Calculated properties

Ac4Si3 in I-43d; HSE06; calculated density: 7.17 g/cc; E_hull (compound itself excluded from the hull): -30 meV/atom
Sr4HfO6 in R-3c; an optimally tuned hybrid (PBE-based, with a spin-orbit correction); excess of the minimum direct energy gap over E_g as predicted by the optimally tuned hybrid: 0.00 eV
orthorhombic MoO3; HSE06; calculated E_g^dir: 4.28 eV; calculated E_g^SOC: 3.31 eV; vs observed: band gap 3.2 eV (orthorhombic alpha-MoO3); MoO3 (orthorhombic alpha-MoO3, Pnma): smallest direct gap 3.2 eV (nanostructure, diffuse reflectance spectroscopy)
HfRu2Ir2Ga3 in I-42d; Meep, on r²SCAN+rVV10; contrast of the reticle's dense line/space pattern: 96.3 %; mask ΔBF between two pitches: 5.6 nm
NbNi in Fd-3m, (311) surface, no spin; r2SCAN; surface formation energy: 2.5 J m-2
NdRhGe3 in I4mm; r2SCAN; shear modulus: 48 GPa; Young's modulus (Y): 124 GPa
Gd2SiB in Amm2; r2SCAN; maximum local magnetic moment: 7.27 μB; μ_0M_s: 0.00 T; absolute spin polarisation at the Fermi level: 0.00 %; ferromagnetic stabilization energy relative to the lowest competing magnetic order: -13 meV per magnetic atom
SnTa2MoSe3S3 in P-1; r2SCAN; ε_∞: 13.76; min. optical phonon freq.: 32 cm-1; highest zone-centre vibrational frequency including the LO shift: 383 cm-1; maximum principal refractive index n_max: 3.91; average Born effective charge of Mo: -3.13 e
Ca4DyO5 in I4/m; r2SCAN; E_hull (compound itself excluded from the hull): 59 meV/atom; DOS at E_F: 0.18 per eV per atom
NbO2 in I4/mmm; r²SCAN+rVV10; largest principal value of ω_p: 2.00 eV; plasma frequency ratio (largest/intermediate): 1.6
AlB2-type NbB2 in P6/mmm, spin-orbit: if heavy; r2SCAN; lowest principal value of ρ_e-ph at 300 K from r2SCAN with any correction for spin-orbit interaction: 9.86 micro-ohm cm; ρ_max/ρ_min over directions (r2SCAN, SOC-corrected where applicable): 1.01; phonon contribution to the electrical resistivity at 77 K (Ziman formula): 0.95 micro-ohm cm; (1/ρ)(dρ/dT) of the phonon-limited resistivity at 300 K in r2SCAN with any SOC correction: 0.437 % per K; r2SCAN Drude scattering time τ of electrons at 300 K, including any SOC correction: 6.6 fs; bare plasma frequency from the r2SCAN functional, after any correction for spin-orbit effects: 8.66 eV
Li2AuSn2 in I41/amd; r2SCAN; V/N: 21 Å³/atom
Cu6AgZn6 in I4/mmm; r2SCAN; shear modulus: 43 GPa; Young's modulus (Y): 115 GPa
BaTe3O8 in P42/m; a fit to the RPA's screening (on r²SCAN's bands); screening wave vector: 1.39 Å⁻¹
ZnGa2GeN4 in I-42m; r2SCAN; minimum Grüneisen parameter of zone-center modes above 50 cm⁻¹: 0.37; mode Grüneisen parameter γ_i for the highest zone-centre optical mode: 1.27; slope of wavenumber versus pressure for the highest mode at the Brillouin zone centre: 4.83 cm⁻¹ per GPa; highest Γ-point phonon frequency without LO–TO splitting: 734 cm-1; pressure coefficient of the highest-frequency Raman mode: 4.83 cm⁻¹ per GPa; hydrostatic bulk modulus: 193 GPa
YAG (Y3Al5O12) in Ia-3d; r2SCAN; formation energy: -3.6 eV atom⁻¹; vs observed: formation enthalpy -7177 kJ/mol (298 K, calorimetry)
TbMgB5O10 in P21/c; r²SCAN, quasi-harmonic to first order; mean linear thermal expansion coefficient at 300 K from r2SCAN: 5.2 ppm/°C; mean α_L (r²SCAN, 300–1000 K): 6.9 ppm/°C; Grüneisen γ (300 K, r²SCAN): 0.94; constant-volume thermal pressure coefficient at 300 K from the r2SCAN functional: 2.35 MPa/K; α_a (300 K, r2SCAN): 4.9 ppm/°C; linear thermal expansion coefficient along the b axis at 300 K (r2SCAN): 5.3 ppm/°C
AuPS4 in P-1; HSE06; calculated bandgap energy: 1.8 eV
EuDy2Ta2WN6 in Cmcm; r2SCAN (remark: 4f moments left out; the magnetic order is undecided); maximum local magnetic moment: 6.46 μB; μ_0M_s: 0.56 T; absolute spin polarisation at the Fermi level: 76 %; ferromagnetic stabilization energy relative to the lowest competing magnetic order: 2 meV per magnetic atom
FeO in P42/mmc; r²SCAN+U; V/N: 12 Å³/atom; vs observed: FeO (R-3m): volume 10.05 Å³/atom (10 K, diffraction)
MgAs2Te2Se2 in R-3m; vdW-DF-cx; calculated bandgap energy: 0.5 eV
ScTi4N5 in I4/mmm; anisotropic Eliashberg theory in PBEsol; T_c obtained by solving the anisotropic Eliashberg equations: 8.9 K
ZnTl2SiP4 in I-42m; HSE06; calculated bandgap energy: 1.2 eV
Ga3AlN4 in Cm; r2SCAN; formation energy: -0.9 eV atom⁻¹
SnMoO4 in P213; r2SCAN; calculated density: 4.71 g/cc; E_hull (compound itself excluded from the hull): 98 meV/atom; cohesive energy per atom: 5.27 eV atom⁻¹
LiY2MgZrN4 in R3m; r2SCAN; magnetic moment: 0.0 μ_B/atom
MoNS in R-3m, temperature: 300; r²SCAN+rVV10; direction-averaged phonon thermal conductivity of the isotopically pure crystal at 300 K from the Boltzmann transport equation with r2SCAN: 85.29 W/m-K; Γ_4ph/Γ_total of heat-carrying phonons at 300 K (r2SCAN, BTE): 1.1 %; Λ_50 at 300 K (phonon BTE, r2SCAN): 172.2 nm
LiAlSe2 in P-4m2, temperature: 300, grain: 20; r²SCAN+rVV10; lattice contribution to the c-axis thermal conductivity at 300 K from Boltzmann transport theory at the r2SCAN level: 9.37 W/m-K
Ba6HgMn4O15 in R32; r²SCAN+U; formation energy: -2.5 eV atom⁻¹
BeSi4O9 in Cccm; HSE06; V/N: 12 Å³/atom
Cd2Te3O8 in P1; AMSET without the carriers' screening of phonons (r²SCAN's bands fitted to HSE06's, with spin-orbit coupling); relative contribution of polar optical phonons to electron scattering in the pure crystal at 900 K: 96 %; AMSET n-type PF_best/PF_worst at 900 K and the optimal doping for the best axis: 4.5; AMSET power factor at 900 K and optimal electron doping along the most favourable axis: 3.1 μW/(cm K²); AMSET n-type conductivity at 900 K for n = 10¹⁹ cm⁻³: 1 S/cm; electron drift mobility μ computed using AMSET at a carrier density of 10¹⁹ cm⁻³ and 900 K: 1 cm² V⁻¹ s⁻¹
CaCu5-type YCu5 in P6/mmm; r2SCAN; shear modulus: 49 GPa; Young's modulus (Y): 130 GPa